First-principles data

compound  symmetry  theory  remark  result  lab value
Ga2SiS  I-42d  DFT (r2SCAN)  -  κ$_{ph}$,a (300 K, r2SCAN BTE) 12.85 W/m-K; lattice thermal cond. κ$_{latt}$ ∥ b (T = 300 K, r2SCAN, Boltzmann eq.) 12.85 W/m-K; c-axis lattice thermal conductivity at room temperature from the Boltzmann transport equation with r2SCAN 13.38 W/m-K; mean free path above which phonons carry half of the heat at room temperature (Boltzmann transport, r²SCAN) 178.0 nm; average lattice thermal conductivity κ$_{L}$ at room temperature without isotope scattering (Boltzmann transport equation, r2SCAN) 13.22 W/m-K; fractional four-phonon contribution to the inverse lifetime of heat-carrying phonons at room temperature from Boltzmann transport theory at the r2SCAN level 9.2 %  -
zinc-blende ZnS  F-43m  DFT (r2SCAN)  -  κ$_{ph}$,a (300 K, r2SCAN BTE) 35.96 W/m-K; lattice thermal cond. κ$_{latt}$ ∥ b (T = 300 K, r2SCAN, Boltzmann eq.) 35.96 W/m-K; c-axis lattice thermal conductivity at room temperature from the Boltzmann transport equation with r2SCAN 35.96 W/m-K; mean free path above which phonons carry half of the heat at room temperature (Boltzmann transport, r²SCAN) 291.7 nm; average lattice thermal conductivity κ$_{L}$ at room temperature without isotope scattering (Boltzmann transport equation, r2SCAN) 40.47 W/m-K; fractional four-phonon contribution to the inverse lifetime of heat-carrying phonons at room temperature from Boltzmann transport theory at the r2SCAN level 18.5 %  thermal conductivity 27 W/(m K) (m-ZnS grade), thermal conductivity 18.6 W/(m K) (polycrystal, 99.99% dense, 300 K, steady-state longitudinal heat flow)
α-Sb$_{2}$Te$_{3}$  -  r2SCAN+rVV10  -  κ$_{ph}$,a (300 K, r2SCAN BTE) 2.05 W/m-K; lattice thermal cond. κ$_{latt}$ ∥ b (T = 300 K, r2SCAN, Boltzmann eq.) 2.05 W/m-K; c-axis lattice thermal conductivity at room temperature from the Boltzmann transport equation with r2SCAN 0.72 W/m-K; mean free path above which phonons carry half of the heat at room temperature (Boltzmann transport, r²SCAN) 14.9 nm; average lattice thermal conductivity κ$_{L}$ at room temperature without isotope scattering (Boltzmann transport equation, r2SCAN) 1.61 W/m-K; fractional four-phonon contribution to the inverse lifetime of heat-carrying phonons at room temperature from Boltzmann transport theory at the r2SCAN level 9.3 %  thermal conductivity 4 W/(m K) (in the basal plane, bulk, approximate), thermal conductivity 1.6 W/(m K) (single crystal, 2.1e+20 carriers per cm³, along c, 300 K, p-type)
InAlSb2  I-42d  DFT (r2SCAN)  -  κ$_{ph}$,a (300 K, r2SCAN BTE) 15.91 W/m-K; lattice thermal cond. κ$_{latt}$ ∥ b (T = 300 K, r2SCAN, Boltzmann eq.) 15.91 W/m-K; c-axis lattice thermal conductivity at room temperature from the Boltzmann transport equation with r2SCAN 14.31 W/m-K; mean free path above which phonons carry half of the heat at room temperature (Boltzmann transport, r²SCAN) 643.5 nm; average lattice thermal conductivity κ$_{L}$ at room temperature without isotope scattering (Boltzmann transport equation, r2SCAN) 15.47 W/m-K; fractional four-phonon contribution to the inverse lifetime of heat-carrying phonons at room temperature from Boltzmann transport theory at the r2SCAN level 13.3 %  -
TbSBr  P2$_{1}$/c, #14  r2SCAN+rVV10  -  κ$_{ph}$,a (300 K, r2SCAN BTE) 1.63 W/m-K; lattice thermal cond. κ$_{latt}$ ∥ b (T = 300 K, r2SCAN, Boltzmann eq.) 2.73 W/m-K; c-axis lattice thermal conductivity at room temperature from the Boltzmann transport equation with r2SCAN 2.34 W/m-K; mean free path above which phonons carry half of the heat at room temperature (Boltzmann transport, r²SCAN) 11.2 nm; average lattice thermal conductivity κ$_{L}$ at room temperature without isotope scattering (Boltzmann transport equation, r2SCAN) 2.27 W/m-K; fractional four-phonon contribution to the inverse lifetime of heat-carrying phonons at room temperature from Boltzmann transport theory at the r2SCAN level 7.0 %  -
YScSe3  Cmcm  DFT (r2SCAN)  -  κ$_{ph}$,a (300 K, r2SCAN BTE) 3.00 W/m-K; lattice thermal cond. κ$_{latt}$ ∥ b (T = 300 K, r2SCAN, Boltzmann eq.) 1.62 W/m-K; c-axis lattice thermal conductivity at room temperature from the Boltzmann transport equation with r2SCAN 1.59 W/m-K; mean free path above which phonons carry half of the heat at room temperature (Boltzmann transport, r²SCAN) 5.3 nm; average lattice thermal conductivity κ$_{L}$ at room temperature without isotope scattering (Boltzmann transport equation, r2SCAN) 2.10 W/m-K; 4-phonon to total scattering rate ratio τ$_{4ph}$⁻¹/τ$_{tot}$⁻¹ for heat-carrying modes at room temperature (r2SCAN) 13.97 %  -
AgIn$_{2}$AsSe$_{2}$  I$\bar{4}$m2, #119  r2SCAN+rVV10  without scattering by electrons  κ$_{ph}$,a (300 K, r2SCAN BTE) 1.64 W/m-K; lattice thermal cond. κ$_{latt}$ ∥ b (T = 300 K, r2SCAN, Boltzmann eq.) 1.64 W/m-K; c-axis lattice thermal conductivity at room temperature from the Boltzmann transport equation with r2SCAN 0.73 W/m-K; average lattice thermal conductivity κ$_{L}$ at room temperature without isotope scattering (Boltzmann transport equation, r2SCAN) 1.34 W/m-K; highest principal lattice thermal conductivity (LTC) at room temperature from an r2SCAN phonon BTE calculation 1.64 W/m-K  -
Mg2In3CrS8  R-3m  DFT (r2SCAN)  without scattering by spins  κ$_{ph}$,a (300 K, r2SCAN BTE) 7.40 W/m-K; lattice thermal cond. κ$_{latt}$ ∥ b (T = 300 K, r2SCAN, Boltzmann eq.) 7.40 W/m-K; c-axis lattice thermal conductivity at room temperature from the Boltzmann transport equation with r2SCAN 7.24 W/m-K; average lattice thermal conductivity κ$_{L}$ at room temperature without isotope scattering (Boltzmann transport equation, r2SCAN) 7.37 W/m-K; highest principal lattice thermal conductivity (LTC) at room temperature from an r2SCAN phonon BTE calculation 7.40 W/m-K  -
Cd4ZnSe5  R3m  DFT (r2SCAN)  -  κ$_{ph}$,a (300 K, r2SCAN BTE) 4.41 W/m-K; lattice thermal cond. κ$_{latt}$ ∥ b (T = 300 K, r2SCAN, Boltzmann eq.) 4.41 W/m-K; c-axis lattice thermal conductivity at room temperature from the Boltzmann transport equation with r2SCAN 4.42 W/m-K; mean free path above which phonons carry half of the heat at room temperature (Boltzmann transport, r²SCAN) 97.3 nm; average lattice thermal conductivity κ$_{L}$ at room temperature without isotope scattering (Boltzmann transport equation, r2SCAN) 4.49 W/m-K; fractional four-phonon contribution to the inverse lifetime of heat-carrying phonons at room temperature from Boltzmann transport theory at the r2SCAN level 27.1 %  -
Ga$_{4}$SiSb$_{2}$Se  I$\bar{4}$2m, #121  r2SCAN+rVV10  -  κ$_{ph}$,a (300 K, r2SCAN BTE) 10.37 W/m-K; lattice thermal cond. κ$_{latt}$ ∥ b (T = 300 K, r2SCAN, Boltzmann eq.) 10.37 W/m-K; c-axis lattice thermal conductivity at room temperature from the Boltzmann transport equation with r2SCAN 8.88 W/m-K; mean free path above which phonons carry half of the heat at room temperature (Boltzmann transport, r²SCAN) 98.2 nm; average lattice thermal conductivity κ$_{L}$ at room temperature without isotope scattering (Boltzmann transport equation, r2SCAN) 10.04 W/m-K; fractional four-phonon contribution to the inverse lifetime of heat-carrying phonons at room temperature from Boltzmann transport theory at the r2SCAN level 11.9 %  -
CdBe4Te5  I-4m2  r2SCAN+rVV10  -  κ$_{ph}$,a (300 K, r2SCAN BTE) 13.61 W/m-K; lattice thermal cond. κ$_{latt}$ ∥ b (T = 300 K, r2SCAN, Boltzmann eq.) 13.61 W/m-K; c-axis lattice thermal conductivity at room temperature from the Boltzmann transport equation with r2SCAN 5.11 W/m-K; mean free path above which phonons carry half of the heat at room temperature (Boltzmann transport, r²SCAN) 52.3 nm; average lattice thermal conductivity κ$_{L}$ at room temperature without isotope scattering (Boltzmann transport equation, r2SCAN) 11.81 W/m-K; fractional four-phonon contribution to the inverse lifetime of heat-carrying phonons at room temperature from Boltzmann transport theory at the r2SCAN level 11.4 %  -
defect chalcopyrite ZnGa$_{2}$Te$_{4}$  -  DFT (r2SCAN)  -  κ$_{ph}$,a (300 K, r2SCAN BTE) 5.44 W/m-K; lattice thermal cond. κ$_{latt}$ ∥ b (T = 300 K, r2SCAN, Boltzmann eq.) 5.44 W/m-K; c-axis lattice thermal conductivity at room temperature from the Boltzmann transport equation with r2SCAN 6.29 W/m-K; mean free path above which phonons carry half of the heat at room temperature (Boltzmann transport, r²SCAN) 98.3 nm; average lattice thermal conductivity κ$_{L}$ at room temperature without isotope scattering (Boltzmann transport equation, r2SCAN) 5.86 W/m-K; fractional four-phonon contribution to the inverse lifetime of heat-carrying phonons at room temperature from Boltzmann transport theory at the r2SCAN level 7.8 %  -